DFT results

With r2SCAN, we obtain for tetragonal Ti2Ru4SiB [P4/mmm, no. 123] a shear modulus G of 106 GPa and an E of 281 GPa.

With PBE, we obtain for cubic TiAuSn [F-43m, no. 216] a ΔH_f of -0.22 eV per atom.

Calculations on tetragonal Cs2Mn4SnSb2 [I4/mmm, no. 139] with r2SCAN+rVV10 yield a maximum atomic magnetic moment μ_max of 4.26 Bohr magnetons, a net magnetization of 0.00 T and an energy of the lowest non-ferromagnetic order relative to the ferromagnetic state of -230 meV per magnetic atom.

Calculations on B2 YbMg (spin polarization neglected) with PBE yield a calculated energy band gap of 0.00 eV.

With r2SCAN, we obtain for CdGeO3 ilmenite [R-3, no. 148] a volume per atom of 11.3 A^3/atom. Experiment gives CdGeO3 (C2/c) a volume of 13.41 Å³/atom (diffraction).

Calculations on rhombohedral NaPS2 [R-3m, no. 166] with HSE06 yield a ΔH_f of -0.36 eV per atom.

With r2SCAN+U, we obtain for monoclinic AgMnF5 [C2/c, no. 15] a ΔH_f of -2.18 eV per atom.

Calculations on tetragonal Na4Fe3SbO8 [P43212, no. 96] with r2SCANh yield a r²SCANh bandgap E_g of 1.11 eV.

Calculations on tetragonal MnBr2 [I-42d, no. 122] with r2SCAN+U+rVV10 yield a maximum atomic magnetic moment μ_max of 4.41 Bohr magnetons, a net magnetization of 0.00 T and an energy of the lowest non-ferromagnetic order relative to the ferromagnetic state of -39.9 meV per magnetic atom. Experimentally, MnBr2 (CdI2 type, P-3m1) has an ordered moment of 5 μB (for Mn).

With r2SCAN+D4, we obtain for BrClO4 [P21] a ΔH_f of 0.18 eV per atom.

With r2SCAN, we obtain for orthorhombic GdPt [Pnma, no. 62] a magnetic moment per atom of 3.65 μB per atom. Measurements on GdPt (Pnma) find a saturation moment per atom of 3.35 μB (polycrystal, 4.2 K, spontaneous magnetization).

Calculations on monoclinic RbInP2O7 [P21/c, no. 14] with an optimally tuned hybrid (PBE-based, with a spin-orbit correction) yield a calculated E_g^dir − E_g (optimally tuned hybrid) of 0.05 eV.

With r2SCAN, we obtain for Li3YCl6 [P-31m] a volume per atom of 22.9 A^3/atom.

With PBE, we obtain for NdMg7 [Fm-3m] a shear modulus G of 10 GPa and an E of 28 GPa.

With HSE06, we obtain for KMgBe3F9 [R3] a calculated energy band gap of 9.39 eV.

With DD-RSH-CAM with spin-orbit coupling, we obtain for orthorhombic InAlCl4 [Pnma, no. 62] a calculated energy band gap of 6.07 eV.

With r2SCAN, we obtain for SrGe2 [Cmmm] a calculated density of 5.01 g/cm^3, an E_compound − E_competing phases of 79 meV atom⁻¹, an E_coh of 3.68 eV per atom and a DOS at the Fermi level of 0.35 per eV per atom.

With r2SCAN+rVV10 with independent particles and HSE06's gap, where absorption reaches 1 per μm, we obtain for orthorhombic As2O3 [Fdd2, no. 43] (gap: HSE06, wavelength: 589, thickness: 500) (remark: by direct transitions alone, 0.16 eV above the indirect gap) an absorption onset (α = 1 μm⁻¹) of 4.79 eV.

Calculations on ZrTaNb2Co2 [Fmm2] with r2SCAN yield a volume per atom of 16.0 A^3/atom.

With r2SCAN, we obtain for RbGaS3 [P21/c] a first-step O2 uptake by mass of 8.5 %.

With PBE+D3, we obtain for triclinic O4N3H9S2 [P1, no. 1] a magnetic moment per atom of 0.00 μB per atom.

With HSE06, we obtain for cubic KScO2 [Fd-3m, no. 227] a calculated energy band gap of 4.48 eV.

With r2SCAN+rVV10, we obtain for VCl2 [P-31c] a magnetic moment per atom of 0.00 μB per atom.

Calculations on Sc2Hf5O13 [P1] (compare: mixture) with LDA yield a V_0 (LDA) of 10.87 A^3/atom and an E_f (LDA) of -3.860 eV per atom.